Calculated properties

1. Fe5B2Si in I4/mcm, beryllium substituting for silicon (Be_Si), 1/4 substitution: r²SCAN+rVV10 (remark: doubtful: it includes the strain energy of another functional's geometry) substitutional energy 0.36 eV
2. BaZn2InSn, (100)-cut slab, roughly 9 angstroms thick, using the ordered phase's crystallographic axes: PBEsol lattice constant a 4.650 Å, cell length b 11.32 Å, nearest-neighbor distance averaged over all atoms 2.862 Å, height difference Δz between the highest and lowest atoms 7.248 Å
3. ordered Cd0.5Hg0.125Zn0.375Se in P3m1, arsenic substituting for selenium (As_Se) (site 4 of 8), 1/24 substitution: r2SCAN lattice constant a 4.190 Å, unit-cell parameter c 27.93 Å, ⟨dNN⟩ (dopant site, 4-fold coordination) 2.530 Å, per-atom volume change ΔV/V0 -0.149 %
4. RuCu in P-6m2, (11-20) facet, 6.5 Å thick: SOGGA DOS near EF (about ±0.2 eV) 0.982 states/eV per atom
5. Rb2TeBr6 in I4/m, (101) surface, 6.2 Å film: HSE06 calculated smallest valence-to-conduction band gap at the same k-point 3.284 eV
6. In3Ga2P4Sb in Cm, (010) surface, 4.1 Å film: r2SCAN electron affinity χ 3.55 eV
7. La8Ge3AsTe4 in R-3m, neutral tellurium vacancy defect (Vac_Te) (site 1 of 2), supercell size: 32 atoms, reference: pure elements: PBEsol formation energy E_f 4.15 eV
8. Ba6Au2Al in Fmmm, neutral interstitial gold (Au_i), supercell of 27 atoms: WC DOS near EF (about ±0.4 eV) 0.791 states/eV per atom
9. ordered SrPd2As1.5Sb0.5 in P-4m2, neutral strontium vacancy defect (Vac_Sr), supercell size: 30 atoms, reference: pure elements: PBEsol formation energy E_f 3.80 eV
10. In4AlN2As3 in P1, neutral interstitial nitrogen (N_i), supercell size: 30 atoms, reference: pure elements: HSE06 (remark: doubtful: it includes the strain energy of another functional's geometry) formation energy E_f 2.29 eV
11. Nb3Ge2 in P4/mbm, (100) facet, 13.6 Å thick: r²SCAN+D3(BJ) surface formation energy 2.63 J m⁻²
12. La6Pd9Au3Si2Sb10 in P1, middle impurity pair: mBEEF DOS near EF (about ±0.4 eV) 0.358 states/eV per atom
13. Sr2AlGeAs in P-1, neutral Sr vacancy (8-fold site), 30-atom cell, from the pure elements: HSE06 (remark: doubtful: it includes the strain energy of another functional's geometry) formation energy E_f 3.52 eV
14. AuCu2Zn in P4/mmm, lithium substituting for zinc (Li_Zn), 1/8 substitution: PBEsol DOS near EF (about ±0.4 eV) 0.299 states/eV per atom
15. Ba3Hf2ZrO9 in P-3m1, chlorine substituting for oxygen (Cl_O) (next to 1 Hf and 1 Zr), 1/18 substitution: mBEEF (remark: doubtful: it includes the strain energy of another functional's geometry) substitutional energy 4.77 eV
16. Y6In2NO in Fm-3m: r2SCAN enthalpy of formation -1.41 eV/atom
17. Sr2SnO4 in P4_2/ncm, scandium substituting for strontium (Sc_Sr), 1/8 substitution: PBEsol calculated width of the largest electronic gap close to EF 2.487 eV, calculated gap between the highest occupied and lowest unoccupied levels 0.000 eV; vs experimental value: undoped Sr2SnO4 (Cmce): optical gap 4.6 eV (roughly, at an unstated temperature, by optical absorption)
18. La2AsTe in P4/mmm, (110) facet, 15.6 Å thick: PBEsol (remark: doubtful) DOS near EF (about ±0.2 eV) 0.439 states/eV per atom
19. CaInBr3, (010)-cut slab, with a thickness of about 14 Å: HISS+SOC electron affinity χ 2.77 eV
20. Al11RhO18 in Cm, pair in the close arrangement: r2SCAN calculated width of the largest electronic gap close to EF 2.703 eV, calculated gap between the highest occupied and lowest unoccupied levels 2.703 eV
21. Au4In3Sn3Sb2 in Cm, neutral gold vacancy defect (Vac_Au) (next to 5 In and 3 Sb), supercell size: 36 atoms, reference: pure elements: vdW-DF-C09 (remark: doubtful: it includes the strain energy of another functional's geometry) formation energy E_f 0.54 eV
22. Ir5Rh4 in Immm, (001) facet, 17.1 Å thick: HISS WF 5.78 eV
23. Hf2TiS4Se2 in C2/m: SevenNet-0+D3(BJ) (machine-learned potential) compression modulus 43 GPa
24. Li3OsO4 in C2/m, (010) facet, 7.2 Å thick: PBEsol (remark: not the ground state) WF 4.58 eV